At the HSE06+D3(BJ) level, stishovite (SiO2) [P42/mnm] shows a computed E$_{gap}$ of 7.49 eV. Experimentally, it has an optical gap of 8.75 eV (single crystal, 290 K, optical absorption threshold).

According to PW91, zirconium titanium carbide (ZrTiC) [R3m, #160] has a computed E$_{gap}$ of 0.00 eV.

At the DFT-HSE06 level, α-Li$_{2}$O (at p = 8 GPa) shows a computed E$_{gap}$ of 6.79 eV. As measured, Li2O (Fm-3m) at ambient pressure has a band gap of 8.0 eV (single crystal).

According to HSE06@PBE, HfSe2 [P21/c] has a computed E$_{gap}$ of 1.22 eV. Measurements on HfSe2 (phase not stated) find a band gap of 1.13 eV (indirect, bulk).

According to DFT (LDA), antifluorite Na$_{2}$Te has a computed E$_{gap}$ of 2.06 eV.

According to HSE06@PBE, 6H-SiC [P6$_{3}$mc, #186] (ε$_{biax}$ = +0.8% in the (11$\bar{2}$0) plane) has a computed E$_{gap}$ of 2.87 eV. Experiment gives unstrained SiC (6H, P63mc) a band gap of 2.86 eV (300 K).

According to HSE06+D3(BJ), gold sulfide (Au$_{2}$S) [Pn$\bar{3}$m, #224] (at p = 1 GPa) has a computed E$_{gap}$ of 2.88 eV.

At the DFT-PBE level, B19 WIr [Pmma] (+1.5% biaxial strain in the (001) plane, other dimensions held) shows a computed E$_{gap}$ of 0.00 eV.

At the DFT (LDA) level, NaTlO2 [R-3m] (at 3 GPa) shows a computed E$_{gap}$ of 0.68 eV.

At the PBEsol0 level, rubidium nitride (RbN$_{3}$) [P4/mmm, #123] (+3% equibiaxial strain in (100), other strain components zero) shows a computed E$_{gap}$ of 5.57 eV.

According to PBE+rVV10L, NaCl-type LaP (at p = 4 GPa) has a computed E$_{gap}$ of 0.00 eV.

At the HSE06@PBE level, B1 MgO (at p = 4.5 GPa) shows a computed E$_{gap}$ of 6.76 eV. Experiment gives MgO (Fm-3m) at ambient pressure a band gap of 7.7 eV (direct, optical).

At the DFT-PBEsol level, Ta [Im-3m] (+1% biaxial strain in the (001) plane) shows a computed E$_{gap}$ of 0.00 eV. Experiment gives unstrained Ta (Im-3m) a band gap of 0 eV (a metal, no gap).

At the HSE06@PBE level, zinc-blende ZnTe shows a computed E$_{gap}$ of 2.21 eV. In the lab, ZnTe (F-43m) shows a band gap of 2.26 eV (cubic, 300 K).

According to WC, Cs2PbCl6 [Fm-3m] has a computed E$_{gap}$ of 1.37 eV.

According to RPBE, LiSnP [P4/nmm] has a computed E$_{gap}$ of 0.00 eV.

At the PBE0@PBE level, GaAlN2 [P4/mmm] (-0.75% uniaxial strain along [110]) shows a computed E$_{gap}$ of 3.10 eV.

According to HSE06@PBE, zinc-blende ZnSe (at p = 3 GPa) has a computed E$_{gap}$ of 2.60 eV. When ZnSe (F-43m) at ambient pressure is measured, the band gap is 2.6 eV (300 K).

According to HSE03, defect chalcopyrite Ga$_{2}$CdS$_{4}$ [I$\bar{4}$, #82] (at p = 6 GPa) has a computed E$_{gap}$ of 3.34 eV. In experiments on Ga2CdS4 (I-4) at ambient pressure, the band gap is 3.44 eV.

At the DFT-HSE06 level, SiGe [P-6m2] (-3.6% biaxial strain in the (10-10) plane) (remark: doubtful: the step to a band edge, which was taken from another method's bands, may not hold here) shows a computed E$_{gap}$ of 0.36 eV. As measured, Si0.5Ge0.5 (alloy, amorphous) has an optical gap of 1.45 eV (film, hydrogenated a-Si,Ge:H, about 50 at.% Ge, glow discharge, Tauc plot).

According to DFT-PBEsol, AlB2-type YB$_{2}$ (-3.6% equibiaxial strain in (0001), other strain components zero) has a computed E$_{gap}$ of 0.00 eV. Experiment gives unstrained YB2 (P6/mmm) a band gap of 0 eV (metallic, no gap).

At the HSE06@PBE level, tetragonal MgF$_{2}$ (at p = 6 GPa) shows a computed E$_{gap}$ of 9.67 eV. Measurements on MgF2 (P42/mnm) at ambient pressure find a band gap of 12.2 eV.

At the PBEsol0 level, ordered HgSe$_{0.25}$Te$_{0.75}$ [P$\bar{4}$m2, #115] (remark: doubtful: the run may have ended in a false, metastable or unconverged electronic or spin state) shows a computed E$_{gap}$ of 0.00 eV.

According to DFT-PBEsol, TiCu$_{2}$Ga intermetallic [Fm$\bar{3}$m, #225] has a computed E$_{gap}$ of 0.00 eV.